Simulation summary

With DFT (PBEsol), we obtain for a (001)-oriented cubic Ca₂NF surface (Fd3̄m) (9.9 Å film) an ionization potential of 3.0 eV.
With r2SCAN+D3(BJ), we obtain for a (101̄1)-oriented trigonal Os₂SrO₆ surface (P3̄1m) (6.8 Å film) an ionization potential of 4.1 eV.
Calculations on the (100) surface of Cs2AuBr7 (I4/mmm) (15.9 Å film) with BLYP yield an ionization potential of 5.8 eV.
Calculations on the (010) surface of Cd3SSe2 (Cc) (6.4 Å film) with HISS yield an ionization potential of 6.5 eV.
With HSE03, we obtain for a (100)-oriented monoclinic TaGaO₄ surface (C2/m) (12.0 Å film) an ionization potential of 5.5 eV.
Calculations on the (010) surface of GdF3 (Pnma) (10.4 Å film) with hybrid DFT (HSE06) yield an ionization potential of 10.5 eV.
With PBEsol+D3(BJ), we obtain for the (100) surface of In2Al3P5 (C2) (4.4 Å film) an ionization potential of 4.7 eV.
With hybrid DFT (HSE06), we obtain for a (010)-oriented orthorhombic MgBa₃Ge₂ surface (Ibam) (7.7 Å film) an ionization potential of 1.9 eV.
With DFT (PBEsol), we obtain for a (112̄0)-oriented rhombohedral KO₃I surface (R3m) (9.2 Å film) an ionization potential of 6.2 eV.
Calculations on a (010)-oriented orthorhombic Zn₂HgTe₃ surface (Imm2) (6.6 Å film) with DFT (LDA) yield an ionization potential of 5.1 eV.
Calculations on the (010) surface of YWN3 (Ama2) (14.5 Å film) with optPBE-vdW yield an ionization potential of 5.0 eV.
Calculations on the (010) surface of Hg2ZnS3 (Cmc21) (3.5 Å film) with optB88-vdW yield an ionization potential of 5.8 eV.
Calculations on a (001)-oriented tetragonal WRh₂O₆ surface (P4₂/mnm) (13.5 Å film) with rMS-RPBEl yield an ionization potential of 3.9 eV.
With DFT (PBEsol), we obtain for a (112̄0)-oriented rhombohedral AuBa₂O₂Br surface (R3̄m) (6.4 Å film) an ionization potential of 3.5 eV.
With DFT (r2SCAN), we obtain for the (010) surface of alpha-RuP4 (P21/c) (7.0 Å film) an ionization potential of 5.3 eV.
Calculations on a (100)-oriented orthorhombic ZnBeS₂ surface (Pna2₁) (9.3 Å film) with DFT (r2SCAN) yield an ionization potential of 6.5 eV.
Calculations on a (100)-oriented monoclinic MnKF₃ surface (P2₁/m) (8.8 Å film) with LDA+U (remark: not the ground state) yield an ionization potential of 5.0 eV.
Calculations on a (110)-oriented tetragonal ordered Cs₀.₈K₀.₂Au surface (P4/mmm) (5.9 Å film) with WC yield an ionization potential of 2.0 eV.
With DFT (PBEsol), we obtain for a (010)-oriented monoclinic CdCu₂GeS₃Te surface (Cm) (11.9 Å film) an ionization potential of 5.4 eV.
Calculations on a (112̄0)-oriented rhombohedral SrGeF₆ surface (R3̄m) (7.1 Å film) with DFT (PBEsol) yield an ionization potential of 9.5 eV.
With hybrid DFT (HSE06), we obtain for Te on the S site (TeS) in a sheet of InGeS₃ (16.7% Te) (remark: doubtful) an ionization potential of 6.6 eV.
Calculations on a freestanding sheet of monoclinic PtSnS₃Se (Cm) (3 layers) with r2SCAN+D3(BJ) (remark: doubtful) yield an ionization potential of 6.5 eV.
Calculations on a (101)-oriented rutile SnO₂ surface (8.0 Å film) with r2SCAN+SOC yield an ionization potential of 7.4 eV. When SnO2 (rutile, P42/mnm) is measured, the ionisation energy is 8.5 eV.
With MS1, we obtain for the (100) surface of AgSbS2 (P2/c) (9.8 Å film) an ionization potential of 5.2 eV.
With hybrid DFT (HSE06), we obtain for a (100)-oriented orthorhombic ordered Mg₀.₂Zn₀.₈S₀.₈Se₀.₂ surface (Imm2) (7.7 Å film) an ionization potential of 6.6 eV.
Calculations on a freestanding sheet of rhombohedral Tl₂SrO₂ (R3̄m) (2 layers) with DFT (LDA) yield an ionization potential of 5.3 eV.
With HSEsol, we obtain for a (010)-oriented monoclinic ZnCu₂SiSSe₃ surface (Cm) (3.8 Å film) an ionization potential of 6.1 eV.
Calculations on a (100)-oriented monoclinic AlSr₂GeAs surface (P2₁/m) (14.6 Å film) with optB88-vdW yield an ionization potential of 3.2 eV.
With DFT (r2SCAN), we obtain for a (100)-oriented orthorhombic LiO₃ surface (Imm2) (5.4 Å film) an ionization potential of 5.9 eV.
With MS-B86bl, we obtain for the (10-10) surface of Ag3AuSe2 (R32) (6.3 Å film) an ionization potential of 5.5 eV.
Calculations on the (11-20) surface of HgGa4As4S (R3m) (4.0 Å film) with HLE17 (remark: doubtful: the cells may differ in a second way, such as a distortion that only some of them made, so their differences needn't come from the stated change) yield an ionization potential of 6.6 eV.
With DFT (PBEsol), we obtain for a neutral Bi vacancy (VBi) (5-fold site) in a sheet of Bi₂Te₃ (30-atom cell) an ionization potential of 4.5 eV.